Calculated properties

Compound	Space group	Case	measured	Method	Result
Ga2Al3N5	Imm2	at 5 GPa	-	r²SCAN	unit-cell edge length a 3.105 Å; unit-cell parameter b 15.52 Å; c 4.382 Å; theoretical density 4.567 g/cm³; ⟨d$_{NN}$⟩ 1.885 Å; shortest N nearest-neighbour distance 1.870 Å
ferroelectric LiNbO$_{3}$	-	+2% biaxial strain in the (0001) plane	unstrained LiNbO3 (R3c): density = 4700 kg/m³ (single crystal, trigonal 3m); unstrained LiNbO3 (ferroelectric rhombohedral, R3c): a = 5.149, c = 13.862 Å (hexagonal setting, X-ray powder diffraction)	r²SCAN	unit-cell edge length a 5.240 Å; c 13.74 Å; theoretical density 4.509 g/cm³; ⟨d$_{NN}$⟩ 1.929 Å; shortest Li nearest-neighbour distance 2.115 Å; largest Li–ligand distance in the first coordination shell 2.256 Å
RbKCaSnO4	P2/m	+3% biaxial strain in the (001) plane	-	r²SCAN	unit-cell edge length a 6.049 Å; unit-cell parameter b 3.445 Å; c 6.450 Å; theoretical density 4.501 g/cm³; ⟨d$_{NN}$⟩ 2.324 Å; shortest Rb nearest-neighbour distance 2.871 Å
SiGe7	P-4m2	at 4 GPa	-	HSE06	unit-cell edge length a 3.938 Å; c 11.10 Å; theoretical density 5.178 g/cm³; ⟨d$_{NN}$⟩ 2.403 Å; shortest Si nearest-neighbour distance 2.382 Å; largest Si–ligand distance in the first coordination shell 2.382 Å
Al2B4N3P3	C222	+3% uniaxial strain along [100]	-	r²SCAN	unit-cell edge length a 4.638 Å; unit-cell parameter b 13.39 Å; c 4.003 Å; theoretical density 3.101 g/cm³; ⟨d$_{NN}$⟩ 1.774 Å; shortest P nearest-neighbour distance 2.037 Å
Cd2HgZnSe4	Cm	+0.8% biaxial strain in the (001) plane	-	HSE06	unit-cell edge length a 14.28 Å; unit-cell parameter b 4.298 Å; c 7.350 Å; theoretical density 6.038 g/cm³; ⟨d$_{NN}$⟩ 2.573 Å; shortest Hg nearest-neighbour distance 2.655 Å
trigonal BaRhSbO$_{6}$	P312	-	-	HSE06	unit-cell edge length a 5.252 Å; c 5.762 Å; theoretical density 5.526 g/cm³; ⟨d$_{NN}$⟩ 2.032 Å
monoclinic Al$_{4}$SiGe$_{3}$P$_{4}$	Cm	-2% biaxial strain in the (001) plane	-	r²SCAN	unit-cell edge length a 19.05 Å; unit-cell parameter b 3.824 Å; c 6.825 Å; theoretical density 3.213 g/cm³; ⟨d$_{NN}$⟩ 2.347 Å; shortest Al nearest-neighbour distance 2.335 Å
hexagonal YCu$_{2}$Al$_{3}$	P6/mmm	-	-	r²SCAN	unit-cell edge length a 5.311 Å; c 4.033 Å; theoretical density 5.004 g/cm³; ⟨d$_{NN}$⟩ 2.622 Å
YScIn2N4	R-3m	+0.8% uniaxial strain along [0001]	-	PBEsol	unit-cell edge length a 3.322 Å; c 31.76 Å; theoretical density 6.887 g/cm³; ⟨d$_{NN}$⟩ 2.318 Å; shortest Sc nearest-neighbour distance 2.272 Å; largest Sc–ligand distance in the first coordination shell 2.272 Å
InSbS3	Cmc21	-	-	r²SCAN+D3(BJ)	unit-cell edge length a 3.783 Å; unit-cell parameter b 19.02 Å; c 6.588 Å; theoretical density 4.663 g/cm³; ⟨d$_{NN}$⟩ 2.583 Å; shortest S nearest-neighbour distance 2.546 Å
LiNbO3-type MgTiO$_{3}$	R3c	+1% uniaxial strain along [11-20]	MgTiO3 (LiNbO3-type, R3c): a = 5.077, c = 13.716 Å (quenched from 21 GPa and 1600 °C, measured at ambient pressure, powder X-ray diffraction); unstrained MgTiO3 (hexagonal, R-3): density = 4 g/cm³ (approximate)	r²SCAN	unit-cell edge length a 5.070 Å; c 13.71 Å; theoretical density 3.899 g/cm³; ⟨d$_{NN}$⟩ 1.889 Å; shortest Mg nearest-neighbour distance 2.046 Å; largest Mg–ligand distance in the first coordination shell 2.151 Å
Rb2MgCdF6	Fm-3m	-	-	r²SCAN	unit-cell edge length a 8.448 Å; theoretical density 4.645 g/cm³; ⟨d$_{NN}$⟩ 2.219 Å; shortest F nearest-neighbour distance 1.998 Å; largest F–ligand distance in the first coordination shell 2.226 Å
CsLiCu2Br4	I222	-	-	r²SCAN	unit-cell edge length a 6.674 Å; unit-cell parameter b 8.467 Å; c 9.145 Å; theoretical density 3.769 g/cm³; ⟨d$_{NN}$⟩ 2.478 Å; shortest Li nearest-neighbour distance 2.553 Å
orthorhombic BaAgSn	Imm2	-	-	r²SCAN	unit-cell edge length a 5.089 Å; unit-cell parameter b 8.180 Å; c 8.694 Å; theoretical density 6.678 g/cm³; ⟨d$_{NN}$⟩ 3.118 Å
La3CuSnSe7	P63	+2.4% biaxial strain in the (0001) plane	unstrained La3CuSnSe7 (hexagonal, P63): a = 10.721, c = 6.277 Å, density = 6.1208 g/cm³ (calculated from X-ray cell)	r²SCAN	unit-cell edge length a 11.03 Å; c 6.212 Å; theoretical density 5.845 g/cm³; ⟨d$_{NN}$⟩ 2.603 Å; shortest Sn nearest-neighbour distance 2.480 Å; largest Sn–ligand distance in the first coordination shell 2.547 Å
tetragonal HfNbNi	P4/nmm	-	-	r²SCAN	unit-cell edge length a 3.338 Å; c 8.989 Å; theoretical density 10.95 g/cm³; ⟨d$_{NN}$⟩ 2.660 Å; mean bond length at the Ni site for 14-fold coordination 2.908 Å
orthorhombic Sr$_{2}$Sb$_{2}$O$_{7}$	Imma	-2.4% biaxial strain in the (001) plane	Sr2Sb2O7 (Imma): a = 7.456, b = 10.371, c = 7.686 Å (powder, on the paper's own axes)	r²SCAN	unit-cell edge length a 7.303 Å; unit-cell parameter b 10.15 Å; c 7.841 Å; theoretical density 6.065 g/cm³; ⟨d$_{NN}$⟩ 2.043 Å; shortest O nearest-neighbour distance 1.935 Å
tetragonal HfZrTa$_{2}$Ge$_{2}$	I4mm	+1% uniaxial strain along [110]	-	r²SCAN	unit-cell edge length a 3.883 Å; c 14.77 Å; theoretical density 11.59 g/cm³; ⟨d$_{NN}$⟩ 2.769 Å; shortest Ge nearest-neighbour distance 2.778 Å; largest Ge–ligand distance in the first coordination shell 2.826 Å
orthorhombic B$_{2}$NP	Pmc2$_{1}$	-	-	r²SCAN	unit-cell edge length a 2.885 Å; unit-cell parameter b 5.031 Å; c 4.784 Å; theoretical density 3.186 g/cm³; ⟨d$_{NN}$⟩ 1.698 Å; shortest B nearest-neighbour distance 1.605 Å
tetragonal Rb$_{2}$TeCl$_{2}$Br$_{4}$	I4/m	-	-	PBEsol	unit-cell edge length a 7.509 Å; c 10.46 Å; theoretical density 3.878 g/cm³; ⟨d$_{NN}$⟩ 2.860 Å
zinc blende SiGe	F-43m	at 3 GPa	-	r²SCAN	unit-cell edge length a 5.483 Å; theoretical density 4.058 g/cm³; ⟨d$_{NN}$⟩ 2.374 Å; shortest Ge nearest-neighbour distance 2.374 Å; largest Ge–ligand distance in the first coordination shell 2.374 Å; relative volume change -3.232 %
rhombohedral CsAcSeTe	R3m	-1.6% uniaxial strain along [0001]	-	HSE06	unit-cell edge length a 4.771 Å; c 25.65 Å; theoretical density 5.582 g/cm³; ⟨d$_{NN}$⟩ 3.344 Å; shortest Te nearest-neighbour distance 3.335 Å; largest Te–ligand distance in the first coordination shell 3.335 Å
Cu2Sb-type MnAlGe	-	at 20 GPa	MnAlGe (P4/nmm) at ambient pressure: a = 3.914 Å; MnAlGe (tetragonal, P4/nmm) at ambient pressure: density = 5.65 g/cm³	r²SCAN	unit-cell edge length a 3.683 Å; c 5.772 Å; theoretical density 6.554 g/cm³; ⟨d$_{NN}$⟩ 2.420 Å; shortest Al nearest-neighbour distance 2.400 Å; largest Al–ligand distance in the first coordination shell 2.607 Å
monoclinic SrLi$_{2}$GeS$_{2}$Se$_{2}$	C2	+1% biaxial strain in the (001) plane	-	r²SCAN	unit-cell edge length a 10.48 Å; unit-cell parameter b 6.795 Å; c 6.730 Å; theoretical density 3.577 g/cm³; ⟨d$_{NN}$⟩ 2.435 Å; shortest Sr nearest-neighbour distance 3.150 Å
VPt2Se4Te2	C2/m	-	-	rVV10	unit-cell edge length a 6.754 Å; unit-cell parameter b 11.41 Å; c 5.561 Å; theoretical density 7.855 g/cm³; ⟨d$_{NN}$⟩ 2.604 Å; lattice angle β of the conventional cell 92.92 degrees
tetragonal Bi$_{2}$O$_{2}$Se	I4/mmm	+1.5% uniaxial strain along [001]	unstrained Bi2O2Se (I4/mmm): a = 3.891, c = 12.213 Å (diffraction)	PBEsol	unit-cell edge length a 3.863 Å; c 12.33 Å; theoretical density 9.546 g/cm³; ⟨d$_{NN}$⟩ 2.508 Å; shortest Se nearest-neighbour distance 3.273 Å; largest Se–ligand distance in the first coordination shell 3.863 Å
rhombohedral Sn$_{2}$BiNbO$_{6}$	R3	-	-	r²SCAN+rVV10	unit-cell edge length a 5.544 Å; c 19.83 Å; theoretical density 5.996 g/cm³; ⟨d$_{NN}$⟩ 2.061 Å
B-V$_{2}$O$_{5}$	-	+4.5% biaxial strain in the (010) plane	V2O5 (C2/c): a = 11.972, b = 4.702, c = 5.325 Å (powder, X-ray diffraction, on the paper's own axes); unstrained V2O5 (rhombic, Pmmn): density = 3.357 g/cm³ (291 K)	r²SCAN	unit-cell edge length a 12.38 Å; unit-cell parameter b 4.503 Å; c 5.584 Å; theoretical density 3.997 g/cm³; ⟨d$_{NN}$⟩ 1.688 Å; shortest O nearest-neighbour distance 1.629 Å
rhombohedral Na$_{5}$H$_{4}$F	R-3m	-	-	HSE06	unit-cell edge length a 3.368 Å; c 41.27 Å; theoretical density 1.695 g/cm³; ⟨d$_{NN}$⟩ 2.378 Å
trigonal SnSi$_{5}$C$_{6}$	P31m	-	-	r²SCAN	unit-cell edge length a 5.463 Å; c 5.172 Å; theoretical density 4.114 g/cm³; ⟨d$_{NN}$⟩ 1.905 Å
monoclinic BiSBr	P2$_{1}$/m	+0.8% biaxial strain in the (100) plane	unstrained BiSBr (Pnma): density = 6.83 g/cm³ (298 K, X-ray)	HSE06+D3	unit-cell edge length a 6.102 Å; unit-cell parameter b 4.125 Å; c 7.435 Å; theoretical density 5.696 g/cm³; ⟨d$_{NN}$⟩ 2.738 Å; shortest S nearest-neighbour distance 2.600 Å